At the r2SCAN+rVV10 level, Zn(NH2)F (P212121) shows an E_form of -1.08 eV atom⁻¹.
According to a learned potential, Reuss's bound at 300 K, on a structure that the potential relaxed and DFT didn't, BaTc4Sb12 (#204) has a bulk modulus in the Reuss approximation at 300 K computed with a machine-learned force field of 92.6 GPa.
According to r2SCAN+rVV10, BaMgSb2 (#11) has an E_form of -0.94 eV atom⁻¹.
According to a calculation of effective masses (r2SCAN on HSE06+D3's structure, without spin-orbit coupling), potassium tetrabromopalladate(II) (K2PdBr4) (#123) has an avg. m_h* of 3.59 m₀, an electron density-of-states effective mass of 1.16 m₀, an electron effective mass in the lightest direction of 0.54 m₀, a maximum directional electron effective mass of 6.24 m₀, an energy of the next band above the CBM at the same k-point, relative to the CBM of 4.94 eV and a density of states effective mass of holes m_dh of 6.90 m₀.
At the PBEsol against the same mixture level, InZrS2 (#160) (compare: mixture) shows a ΔE vs. competing-phase mixture (PBEsol) of 30 meV atom⁻¹.
At the DFT-r2SCAN level, LaIn2 (P6/mmm) shows a magnetic moment of 0.00 μB per atom.
According to DFT-HSE06, K2Ge3O7 (#113) has a calculated minimum direct band gap of 4.70 eV.
At the DFT-HSE06 level, Cd2PbAs2 (#164) shows a calculated energy band gap of 0.19 eV.
At the DFT-r2SCAN level, Na2PdAs2 (#63) shows a magnetic moment of 0.00 μB per atom.
According to DFT-r2SCAN, BaAuBH4 (#160) has a density ρ of 5.05 g/cc, an energy above the convex hull of competing phases of 153 meV atom⁻¹ and an E_coh of 3.38 eV atom⁻¹.
According to r2SCAN+U, LiNi3O4 (#221) (remark: the magnetic order is undecided) has a largest atomic magnetic moment of 1.59 μ_B, a saturation magnetisation μ_0M_s of 0.28 T, a Fermi-level spin polarization magnitude of 33 % and a lowest energy among non-FM spin configurations, referenced to FM of -1 meV per magnetic atom.
According to r2SCAN+rVV10, Cs2TiF6 (Fm-3m) has a V/N of 19.6 Å^3/atom. Experiment gives Cs2TiF6 (P-3m1) a volume of 18.59 Å³/atom (295 K, diffraction).
At the DFT-PBEsol level, ZnAl (#129) shows a density ρ of 5.06 g/cc and a density of states at the Fermi level of 0.29 per eV per atom.
At the evGW0 from r2SCAN level, BaHgSnS4 (#40) shows a smallest direct gap from eigenvalue self-consistent GW0 of 3.51 eV. Measurements on BaHgSnS4 (Ama2) find a band gap of 2.77 eV (powder).
According to r2SCAN+rVV10, MnSbSe2Cl (#12) has a magnetic moment of 0.00 μB per atom.
According to linear response in PBEsol, Ta4Cu3 (#191) has an electron-phonon coupling constant λ of 0.55.